Computed values

We ran r2SCAN on In4PNSb2 (Amm2) and found that its unit cell dimension a is 4.180 angstrom, its lattice parameter b is 8.479 angstrom, its c lattice constant is 12.21 angstrom, its theoretical density is 5.739 g/cc and its average distance from each atom to its closest neighbor is 2.452 angstrom.
When Mg3Te2S (Cc) (-0.75% biaxial strain in the (001) plane) is calculated with r2SCAN, the unit cell dimension a is 7.519 angstrom, the lattice parameter b is 13.06 angstrom, the c lattice constant is 7.574 angstrom, the theoretical density is 3.401 g/cc, the average distance from each atom to its closest neighbor is 2.568 angstrom and the shortest Mg–neighbor distance in the first coordination shell is 2.465 angstrom.
We ran r2SCAN+rVV10 on 2H-WTe2 (P63/mmc) (+1% uniaxial strain along [0001]) and found that its unit cell dimension a is 3.543 angstrom, its c lattice constant is 14.38 angstrom, its theoretical density is 9.324 g/cc, its average distance from each atom to its closest neighbor is 2.727 angstrom, its shortest Te–neighbor distance in the first coordination shell is 2.727 angstrom and its maximum first-shell Te–neighbour separation r_max is 2.727 angstrom. Experiment gives unstrained WTe2 (Pmn21) a density of 9.43 g/cm³.
We ran r2SCAN on BeAu2 (I4/mmm) and found that its unit cell dimension a is 2.890 angstrom, its c lattice constant is 10.30 angstrom, its theoretical density is 15.55 g/cc and its average distance from each atom to its closest neighbor is 2.511 angstrom.
We ran r2SCAN+rVV10 on SnZr3STe7 (P3m1) (-2.4% biaxial strain in the (0001) plane) and found that its unit cell dimension a is 3.881 angstrom, its c lattice constant is 27.11 angstrom, its theoretical density is 6.186 g/cc, its average distance from each atom to its closest neighbor is 2.839 angstrom, its shortest Sn–neighbor distance in the first coordination shell is 2.896 angstrom and its maximum first-shell Sn–neighbour separation r_max is 2.896 angstrom.
When Zn2Y2Cu2As3P (Cm) (-1% biaxial strain in the (001) plane) is calculated with r2SCAN, the unit cell dimension a is 14.91 angstrom, the lattice parameter b is 4.020 angstrom, the c lattice constant is 7.053 angstrom, the theoretical density is 6.093 g/cc, the average distance from each atom to its closest neighbor is 2.521 angstrom and the shortest Y–neighbor distance in the first coordination shell is 2.821 angstrom.
We ran r2SCAN on GeC (R-3m) (+1.5% biaxial strain in the (10-10) plane) and found that its unit cell dimension a is 3.231 angstrom, its c lattice constant is 16.64 angstrom, its theoretical density is 5.551 g/cc, its average distance from each atom to its closest neighbor is 1.793 angstrom, its shortest Ge–neighbor distance in the first coordination shell is 2.002 angstrom and its maximum first-shell Ge–neighbour separation r_max is 2.016 angstrom.
We ran r2SCAN on Hf2InC MAX phase (P63/mmc) (at 4 GPa) and found that its unit cell dimension a is 3.285 angstrom, its c lattice constant is 14.65 angstrom, its theoretical density is 11.73 g/cc, its average distance from each atom to its closest neighbor is 2.464 angstrom, its shortest Hf–neighbor distance in the first coordination shell is 2.253 angstrom and its maximum first-shell Hf–neighbour separation r_max is 2.253 angstrom. As measured, Hf2InC (MAX phase, P63/mmc) at ambient pressure has a = 3.3, c = 14.73 Å. As measured, Hf2InC (P63/mmc) at ambient pressure has a density of 11.57 g/cm³ (theoretical density from lattice parameters).
We ran r2SCAN on Ag3Ga (Pm-3m) (-1.6% biaxial strain in the (111) plane) and found that its unit cell dimension a is 4.055 angstrom, its theoretical density is 9.801 g/cc, its average distance from each atom to its closest neighbor is 2.836 angstrom, its shortest Ga–neighbor distance in the first coordination shell is 2.836 angstrom, its maximum first-shell Ga–neighbour separation r_max is 2.899 angstrom and its strain along the (111) plane normal is 1.679 %.
When HfTaNbC3 (P3m1) (-1.2% biaxial strain in the (11-20) plane) is calculated with r2SCAN, the unit cell dimension a is 3.179 angstrom, the c lattice constant is 7.731 angstrom, the theoretical density is 11.87 g/cc, the average distance from each atom to its closest neighbor is 2.223 angstrom, the shortest C–neighbor distance in the first coordination shell is 2.198 angstrom and the maximum first-shell C–neighbour separation r_max is 2.297 angstrom.
We ran r2SCAN on Mg7In (P-6m2) (remark: doubtful: the k-mesh, or the interpolation on it, may be too coarse) and found that its unit cell dimension a is 6.390 angstrom and its c lattice constant is 5.084 angstrom.
When Ge2BiSbSe5 (Cm) is calculated with PBEsol, the unit cell dimension a is 12.67 angstrom, the lattice parameter b is 5.685 angstrom, the c lattice constant is 8.952 angstrom, the theoretical density is 6.216 g/cc, the average distance from each atom to its closest neighbor is 2.663 angstrom and the lattice angle β of the conventional cell is 133.8 °.
When NaCl-type BaTe is calculated with r2SCAN, the unit cell dimension a is 7.062 angstrom, the theoretical density is 4.996 g/cc, the average distance from each atom to its closest neighbor is 3.531 angstrom and the average nearest-neighbor distance around Te (CN = 6) is 3.531 angstrom. As measured, it has a = 6.99 Å (powder, X-ray diffraction) and a density of 5.13 g/cm³ (298 K).
When CrIr3 (Pm-3m) is calculated with r2SCAN, the unit cell dimension a is 3.806 angstrom, the theoretical density is 18.94 g/cc, the average distance from each atom to its closest neighbor is 2.691 angstrom and the average nearest-neighbor distance around Ir (CN = 12) is 2.691 angstrom. Experimentally, it has a = 3.801 Å (α', ordered Cu3Au type).
We ran r2SCAN on HfMoZrCN2 (Cmcm) (at 16 GPa) and found that its unit cell dimension a is 4.449 angstrom, its lattice parameter b is 13.32 angstrom, its c lattice constant is 4.434 angstrom, its theoretical density is 10.25 g/cc, its average distance from each atom to its closest neighbor is 2.179 angstrom and its shortest N–neighbor distance in the first coordination shell is 2.186 angstrom.
When CrB-type CaSi is calculated with r2SCAN, the unit cell dimension a is 4.545 angstrom, the lattice parameter b is 10.69 angstrom, the c lattice constant is 3.903 angstrom, the theoretical density is 2.387 g/cc, the average distance from each atom to its closest neighbor is 2.764 angstrom and the shortest Si–neighbor distance in the first coordination shell is 2.442 angstrom. In experiments on it, a = 4.59, b = 10.795, c = 3.91 Å (diffraction, on the paper's own axes) and the density is 2.386 g/cm³ (X-ray).
When V4GaSiN2 (P-6m2) is calculated with r2SCAN, the unit cell dimension a is 2.903 angstrom, the c lattice constant is 12.36 angstrom, the theoretical density is 6.069 g/cc and the average distance from each atom to its closest neighbor is 2.148 angstrom.
When CsPbBr3 (Cmcm) (+2.4% biaxial strain in the (010) plane) is calculated with r2SCAN, the unit cell dimension a is 4.619 angstrom, the lattice parameter b is 14.24 angstrom, the c lattice constant is 11.89 angstrom, the theoretical density is 4.925 g/cc, the average distance from each atom to its closest neighbor is 3.186 angstrom and the shortest Br–neighbor distance in the first coordination shell is 3.049 angstrom. When unstrained CsPbBr3 (orthorhombic, Pnma) is measured, the density is 4.87 g/cm³ (300 K).
We ran HSE06+D3 on F (R-3m) (at 4 GPa) (remark: doubtful: two programs disagree under rVV10) and found that its unit cell dimension a is 2.849 angstrom, its c lattice constant is 10.23 angstrom, its theoretical density is 2.632 g/cc, its average distance from each atom to its closest neighbor is 1.386 angstrom, its shortest F–neighbor distance in the first coordination shell is 1.386 angstrom and its maximum first-shell F–neighbour separation r_max is 1.386 angstrom. Experiment gives F2 (solid) at ambient pressure a density of 1.9 g/cm³.
We ran r2SCAN on Ga5PSb4 (I-4) and found that its unit cell dimension a is 9.465 angstrom, its c lattice constant is 5.992 angstrom, its theoretical density is 5.361 g/cc and its average distance from each atom to its closest neighbor is 2.514 angstrom.
We ran r2SCAN on MgCdZnS3 (Imm2) and found that its unit cell dimension a is 3.974 angstrom, its lattice parameter b is 3.978 angstrom, its c lattice constant is 17.04 angstrom, its theoretical density is 3.678 g/cc, its average distance from each atom to its closest neighbor is 2.415 angstrom and its average nearest-neighbor distance around S (CN = 4) is 2.445 angstrom.
When InGa3Al4P8 (R3m) is calculated with r2SCAN, the unit cell dimension a is 3.903 angstrom, the c lattice constant is 76.61 angstrom, the theoretical density is 3.350 g/cc and the average distance from each atom to its closest neighbor is 2.374 angstrom.
We ran r2SCAN+rVV10 on TaB2F8 (C2/m) (remark: doubtful: two programs disagree under rVV10) and found that its unit cell dimension a is 11.68 angstrom.
We ran r2SCAN on SrMgPtGe2 (I-4m2) and found that its unit cell dimension a is 4.290 angstrom, its c lattice constant is 11.13 angstrom, its theoretical density is 7.332 g/cc and its average distance from each atom to its closest neighbor is 2.725 angstrom.